Simulation summary

When unstrained O2 Si1 (crystalline silica) is measured, the density is 2.66 g/cm³. monoclinic O2 Si1 (space group C2/c) (uniaxially strained by -0.8% along [001]) was studied in PBEsol, where its length of lattice vector a equals 8.918 angstrom, its b equals 4.931 angstrom, its c-axis lattice parameter equals 8.812 angstrom, its theoretical density equals 2.225 g/cm^3, its average nearest-neighbour interatomic distance equals 1.615 angstrom and its shortest Si–X distance (X in the first shell) equals 1.609 angstrom.

hexagonal Mo1 Re1 Se4 (space group P-6m2) (under 1.5 GPa) was studied in PBE+D3(BJ), where its length of lattice vector a equals 3.232 angstrom, its c-axis lattice parameter equals 12.47 angstrom, its theoretical density equals 8.801 g/cm^3, its average nearest-neighbour interatomic distance equals 2.520 angstrom, its shortest Se–X distance (X in the first shell) equals 2.517 angstrom and its maximum distance from Se to its first-shell neighbors equals 2.523 angstrom.

HfC (space group P63mc) (-1.5% biaxial strain in the (0001) plane) was studied in GW (G0W0 from PBE), where its calculated E_gap equals 1.01 eV.

Experiment gives unstrained Cr1 F6 Nb1 (I4/mmm) a volume of 16.22 Å³/atom (293 K, diffraction). Within PBE+U, tetragonal Cr1 F6 Nb1 (space group I4/mmm) (biaxial ε∥ = +1.5%, (001) plane) is found to have a volume per atom of 18.4 A^3/atom.

Within PBEsol, rhombohedral Al1 In1 O3 (space group R32) (under uniaxial strain of +2.25% in the [0001] direction, other dimensions fixed) (remark: without LO-TO splitting) is found to have a highest optical phonon frequency at Γ of 650 cm-1.

orthorhombic O8 Pb1 Ru3 (space group Cmmm) (biaxial ε∥ = -1.5%, (001) plane) was studied in PBEsol, where its volume per atom equals 11.3 A^3/atom.

orthorhombic Nb1 Ti5 (space group Pmmm) (biaxial ε∥ = +1.2%, (010) plane) was studied in PBE (remark: doubtful), where its elastic strain energy equals 1.193 meV/atom.

Within PBE, orthorhombic Fe2 Hg5 Rh2 (space group Fmmm) is found to have a largest local spin magnetic moment μ_spin of 2.880 μB.